SevenNet-l3i5 (machine-learned potential) run on Sc3NiAl5(10-10) surface (space group P-62m, #189), 17.3 Å thick film finished: surface energy σ = 1.3 J m⁻²
r²SCAN run on FrTl2In (space group P2_1/m, #11), neutral indium vacancy defect, 32-atom cell, μ_i = μ_i(pure element) (remark: doubtful: it includes the strain energy of another functional's geometry) finished: ΔE_f = 0.4 eV
PBE0 run on Sr3Sc2Cu2O5Se2 (space group I4/mmm), S substituting for Se, 1 in 4 finished: calculated largest gap near E_F = 3.558 eV, calculated HOMO-LUMO energy gap ΔE_HL = 3.558 eV [observed: undoped Sr3Sc2Cu2O5Se2 (I4/mmm): band gap 2.9 eV]
DD-r²SCANH run on SrBi2O6 (space group P-31m, #162) finished: calculated largest gap near E_F = 3.933 eV, calculated HOMO-LUMO energy gap ΔE_HL = 3.933 eV [observed: optical gap 1.93 eV (diffuse reflectance)]